orthorhombic La2O3Te (space group Immm, #71) was studied in r2SCAN+rVV10, where its magnetization M equals 0.00 μB/atom.
Within r²SCAN, PuNi3-type GdFe3 (space group R-3m) is found to have a site magnetic moment (max.) of 7.58 Bohr magnetons, a net magnetization of 0.11 T, an abs(P(EF)) of 54 % and a magnetic energy difference ΔE = E_other − EFM (lowest-energy other order) of -150 meV per magnetic atom. Measurements on it find a saturation moment per atom of 0.4 μB (PuNi3 type).
Within DD-r2SCANH with spin-orbit coupling, Ag3PS4 (space group I-43m) is found to have a calculated Eg of 2.40 eV. In experiments on Ag3PS4 (Pmn21), the band gap is 2.43 eV (powder, diffuse reflectance).
Li3Ni4Al3O10 (space group P2/m) was studied in r2SCAN+U, where its ρ_calc equals 4.81 g/cm³ and its formation energy with respect to competing phases equals 10 meV atom⁻¹.
Within r2SCANh, orthorhombic BCN (space group Cmc21, #36) is found to have a magnetization M of 0.00 μB/atom.
orthorhombic CrFe2As (space group Cmcm, #63) was studied in r²SCAN, where its E_f equals -0.14 eV/atom.
Within r²SCAN, tetragonal La2ZnSb4 (space group P-4m2, #115) is found to have a ρ_calc of 6.81 g/cm³, a formation energy with respect to competing phases of -24 meV atom⁻¹, a cohesive energy Ec of 3.73 eV/atom and an electronic density of states at the Fermi level N(EF) of 0.39 per eV per atom.
cubic WTc2Si (space group Fm-3m, #225) was studied in rev-vdW-DF2, where its ρ_calc equals 12.03 g/cm³, its formation energy with respect to competing phases equals 39 meV atom⁻¹ and its electronic density of states at the Fermi level N(EF) equals 0.35 per eV per atom.
Within r²SCAN, tetragonal YRu2Si2 (space group I4/mmm, #139) is found to have a cell volume per atom of 16.6 A^3/atom.
rhombohedral Mg2MnMoO6 (space group R3, #146) was studied in r²SCAN, where its cell volume per atom equals 10.7 A^3/atom.
Within a learned potential, on a structure that the potential relaxed and DFT didn't, CsCo2ClF5 (space group Cc) is found to have a V_MLIP (MLIP-relaxed geometry, not DFT-relaxed) of 16.95 A^3/atom, an E_f (MLIP energy and geometry, not DFT-relaxed) of -2.228 eV/atom and a ΔE_MLIP vs. competing phases (MLIP-relaxed, not DFT-relaxed) of 58 meV atom⁻¹.
Within r2SCAN+U, monoclinic LiMn(CO3)2 (space group P2/c, #13) is found to have an E_f of -1.82 eV/atom.
Within HSEsol, ZnGaBS4 (space group I-4) is found to have an E_f of -0.70 eV/atom.
Within HSE06, Sr2AuSb (space group Fm-3m) is found to have a calculated direct band gap of 0.98 eV.
Within r2SCAN+rVV10, orthorhombic SrAu2GeSe4 (space group I222, #23) is found to have a calculated direct band gap of 0.71 eV.
orthorhombic LaCo2AsN (space group Cmcm, #63) was studied in r²SCAN, where its cell volume per atom equals 14.6 A^3/atom.